Simulation summary

- Cd3STe2 (Imm2): r2SCAN+rVV10 average volume per atom 31.2 Å3/atom
- SrNb2O6 (strontium metaniobate) (P-31m), at 7.5 GPa: MACE-MPA-0 (machine-learned potential) average volume per atom 14.0 Å3/atom [measured: SrNb2O6 (P21/c) at ambient pressure: volume 13.18 Å³/atom (diffraction)]